[WC] TiSe2, sheet: electron affinity = 5.64 eV
[PBE] Sr2ZrTiO6 (space group P4/mmm), 2 + 2 superlattice: electron effective mass = 0.65 m_0
[SevenNet-l3i5 (machine-learned potential)] cubic RuCoZnSi (space group F-43m, No. 216): average volume per atom = 12.3 Å³ per atom
[PBEsol] SnPbGeSi (space group P-4m2), 4 + 4 superlattice: average volume per atom = 29.0 Å³ per atom
[HSE06] Ca2AsH (space group P4/mmm) (remark: doubtful: the step to a band edge, which was taken from another method's bands, may not hold here): computed bandgap energy = 0.20 eV
[PBE] K2PtC2 (space group P-3m1): electron effective mass = 0.27 m_0
[PBEsol] tetragonal Cu2In5Sn (space group P4mm, No. 99): average volume per atom = 21.2 Å³ per atom
[PBE] tetragonal ordered AlSb0.5As0.5 (space group P-4m2, No. 115), 1:1 superlattice: directional harmonic mean hole mass ⟨1/m_h*⟩⁻¹ = 0.175 m_0, isotropic shear modulus μ (Hill approximation) = 33.43 GPa, VRH Young's modulus = 83.90 GPa
[PBE] orthorhombic InGaAsP (space group Pmm2, No. 25), 1:1 superlattice (remark: doubtful: the gap is so narrow that the bands may be crossed or inverted): computed bandgap energy = 0.08 eV
[LDA] MoTe2, sheet, two layers, parallel, Te over Te: computed smallest direct gap = 1.184 eV
[PET-MAD-S 1.6 (machine-learned potential)] trigonal InGaPBi (space group P3m1, No. 156): heat of formation = -0.04 eV atom⁻¹
[PBE+D3(BJ)] Y2Te2Se, sheet, parallel bilayer, Te-on-Te stacking: cell length a = 4.196 Å, mean nearest-neighbor separation = 2.959 Å, separation of the outermost nuclei along the surface normal = 17.59 Å, distance between the centres of the two layers = 10.65 Å
[GW (G0W0 from PBE)] hexagonal MoSTe (space group P63mc, No. 186): computed bandgap energy = 0.66 eV
[PET-MAD-S 1.6+D3(BJ) (machine-learned potential)] orthorhombic Ti2PdPtGeSi (space group Pmm2, No. 25), 1:1 superlattice: average volume per atom = 16.8 Å³ per atom
[r2SCAN] hexagonal Ta2VN3 (space group P-6, No. 174): computed bandgap energy = 0.00 eV
[PET-MAD-S 1.6 (machine-learned potential)] ThNCl (space group P4/nmm): average volume per atom = 19.5 Å³ per atom
[PET-OMat-S (machine-learned potential)] orthorhombic PdPtGeSi (space group Pmn21, No. 31), 2:2 superlattice: bulk modulus B = 142 GPa
[PBE] trigonal IrPt2Cu3 (space group P3m1, No. 156): heat of formation = 0.01 eV atom⁻¹
[MEAM (force field)] hexagonal Ni2MnFe (space group P-6m2, No. 187), 1:1 superlattice: isotropic shear modulus μ (Hill approximation) = 67.02 GPa, VRH Young's modulus = 177.7 GPa, C11 = 273.4 GPa, C12 = 136.5 GPa, C13 = 109.2 GPa, C33 = 276.4 GPa
[PBE+D3(BJ)] AsSbSe2Te, sheet, parallel bilayer, Se-on-As stacking (remark: doubtful): ionization energy = 5.29 eV
[PBEsol] argutite (GeO2): average volume per atom = 9.5 Å³ per atom [expt.: volume = 9.23 Å³/atom (diffraction)]
[LDA] SnBiSbTe4, sheet, parallel bilayer, Te-on-Bi stacking: computed smallest direct gap = 0.478 eV
[PET-OMat-S (machine-learned potential)] half-Heusler ZrNiGe: heat of formation = -0.77 eV atom⁻¹
[optB88-vdW] HfSn3S8 (space group Cm): heat of formation = -0.79 eV atom⁻¹
[PBEsol] trigonal IrNiPtCu3 (space group P3m1, No. 156), 2:2 superlattice: DOS within ~0.4 eV of E_F = 0.939 states/eV per atom, spin polarization around the Fermi energy = -16.83 %, maximum atom-resolved spin moment = 0.598 Bohr magnetons
[PBEsol] monoclinic Cd3ZnS2Te2 (space group Pm, No. 6) (remark: doubtful: it includes the strain energy of another functional's geometry): heat of formation = -0.48 eV atom⁻¹
[TPSS] orthorhombic NbWRe (space group Cmmm, No. 65), 1:1 superlattice: DOS within ~0.4 eV of E_F = 0.551 states/eV per atom
[SevenNet-0 (machine-learned potential)] rhombohedral ordered AlAs0.5P0.5 (space group R3m, No. 160), 1:1 superlattice: bulk modulus B = 83 GPa
[PBE+D3] InSe, sheet, 2L, θ = 180°, Se-over-hollow registry: electron affinity = 4.57 eV
[rVV10] tetragonal LaPd2GaSb (space group P4/nmm, No. 129), 1:1 superlattice (remark: doubtful: it includes the strain energy of another functional's geometry): heat of formation = -0.82 eV atom⁻¹
[PBE+D3] orthorhombic InGaNAs (space group Pmm2, No. 25) (remark: doubtful: it includes the strain energy of another functional's geometry): heat of formation = 0.00 eV atom⁻¹
[PET-MAD-S 1.6 (machine-learned potential)] wurtzite InSb (space group P63mc, No. 186): average volume per atom = 35.0 Å³ per atom [expt.: InSb (F-43m): volume = 33.85 Å³/atom (diffraction)]